Crystal; Space group; System; Theory; Remark; Result; measured
CaRe2O8; P-3m1; on the lattice of CaMn2O8; r2SCAN+D3(BJ); -; "mean distance to the nearest neighbour 1.767 Å; mean distance from the Re site to its 4 nearest neighbours 1.719 Å"; -
Sc2Hf2O7; C2/m; -; DD-r2SCANH; -; calculated band gap 7.27 eV; -
Sc2RuCo; Fm-3m; -; vdW-DF-C09; -; volume 15.2 Å³/atom; -
TiNbVBi; I4/mmm; +0.5% biaxial strain in the (100) plane; r²SCAN; -; lowest optical phonon at the zone centre (negative if imaginary) 73.23 cm⁻¹; -
SrRu2O6; P-31m; -1.5% biaxial strain in the (0001) plane; HSE; -; "energy relative to the unstrained cell 5.563 meV/atom; mean in-plane stress, positive in tension -4.108 GPa"; -
Ta3Ga; P4/mmm; -; HSE; -; volume 17.1 Å³/atom; -
Al2S3; C2/m; -2% biaxial strain in the (001) plane; HSE06+D3(BJ); -; volume 20.9 Å³/atom; -
Ca2SeH2; P-3m1; -; GGA-PBEsol; -; static dielectric constant 10.3; -
Cd5S2Se2Te; R3m; -; PET-MAD-S 1.6 (machine-learned potential); -; bulk modulus 49 GPa; -
2H-WS2; P6_3/mmc; -; rev-vdW-DF2; -; volume 17.9 Å³/atom; volume 17.68 Å³/atom (diffraction)
TiCr2; Fd-3m; +1% uniaxial strain along [111]; r²SCAN; -; "lattice constant a 6.832 Å; density 6.328 g/cm³; mean distance to the nearest neighbour 2.547 Å; shortest distance from Cr to its first shell of neighbours 2.405 Å; longest distance from Cr to its first shell of neighbours 2.426 Å; mean transverse strain -0.312 %"; unstrained TiCr2 (Fd-3m): a = 6.943 Å
PbBi2TiO6; R3; -; GGA-PBEsol; -; electron effective mass 0.92 m_e; -
YAl2; P6/mmm; -; r2SCAN-L; doubtful; density of states within about 0.2 eV of the Fermi level 0.388 states/eV per atom; -
Cs3Ag3P2; R-3m; -; GGA-PBEsol; -; "elastic constant C13 19.05 GPa; elastic constant C33 44.88 GPa; elastic constant C44 9.12 GPa; Poisson's ratio (Hill average) 0.341; longitudinal speed of sound in a polycrystal 2.546 km/s; transverse speed of sound in a polycrystal 1.251 km/s"; -
KAlSe2; I4/mcm; -; PET-OMAD-S (machine-learned potential); -; formation energy -1.10 eV/atom; -
Pb4Si3C; P3m1; -; PET-OMAD-S (machine-learned potential); without LO-TO splitting; highest zone-center phonon 436 cm-1; -
CoV; Pm-3m; -; rev-vdW-DF2; -; "density of states within about 0.4 eV of the Fermi level 1.273 states/eV per atom; spin polarisation near the Fermi level 43.02 %; largest spin moment on one atom 1.178 μB"; -
CdHgZn3Se5; Imm2; -; HSE; -; calculated band gap 1.45 eV; -
Ga3PSb2; I-4m2; at 1 GPa; PET-OMat-S (machine-learned potential); -; volume 26.3 Å³/atom; -
Ti2V; Cmcm; -; HSEsol+SOC; -; volume 15.3 Å³/atom; -
WSSe; R3m; at 6 GPa; DD-RSH-CAM; -; calculated smallest direct gap 2.346 eV; WSSe (alloy, P63/mmc): optical gap 1.77 eV (1 layer, micro-photoluminescence peak)
Nb2IrCu; P4/mmm; -; GGA-PBEsol; -; "density of states within about 0.2 eV of the Fermi level 0.952 states/eV per atom; shear modulus (Hill average) 72.97 GPa; Young's modulus (Hill average) 196.7 GPa; elastic constant C11 361.5 GPa; elastic constant C12 120.5 GPa; elastic constant C13 174.2 GPa"; -
YSH; P6_3/mmc; +1% biaxial strain in the (11-20) plane; HSE; -; lowest optical phonon at the zone centre (negative if imaginary) 121.2 cm⁻¹; -
LaHg3Si; Fmm2; -; r²SCAN; -; "density of states within about 0.4 eV of the Fermi level 0.331 states/eV per atom; highest zone-centre vibration of the computed cell 311.6 cm⁻¹"; -
VRh; P4/mmm; -; r²SCAN; -; volume 13.4 Å³/atom; volume 13.58 Å³/atom (diffraction)
Zr4AgGa; I422; -; PET-OMat-S (machine-learned potential); -; "elastic constant C44 39.28 GPa; Poisson's ratio (Hill average) 0.372; longitudinal speed of sound in a polycrystal 4.315 km/s; transverse speed of sound in a polycrystal 1.950 km/s; elastic Debye temperature 237.2 K"; -
omega-phase Nb; -; -1.5% uniaxial strain along [1-100]; r²SCAN; -; "density of states within about 0.2 eV of the Fermi level 0.938 states/eV per atom; mean Fermi velocity 4.652 10⁵ m/s; energy relative to the unstrained cell 2.579 meV/atom; uniaxial stress, positive in tension -2.895 GPa"; -
CaIn2Se4; I422; -; r²SCAN; -; electron effective mass 0.22 m_e; -
La6P2Se3S; C2; -; r2SCAN+D4; -; "density of states within about 0.4 eV of the Fermi level 0.456 states/eV per atom; energy of mixing from La3PSe2 and La3PS2 in the Immm structure 2.890 meV/atom"; -
SnO2; I-4; -; HSE; -; calculated smallest direct gap 4.179 eV; SnO2 (rutile, P42/mnm): band gap 3.8 eV (powder, UV-vis-NIR diffuse reflectance)
Sr2RhAl; R3m; -; vdW-DF2; -; volume 34.1 Å³/atom; -
Ti2NbFe2Pd; I4/mmm; -; r²SCAN; doubtful: the cells may be in different spin or electronic states, so their differences needn't come from the stated change; energy of mixing from Ti3Fe2Pd and Nb3Fe2Pd in the P4/mmm structure 16.57 meV/atom; -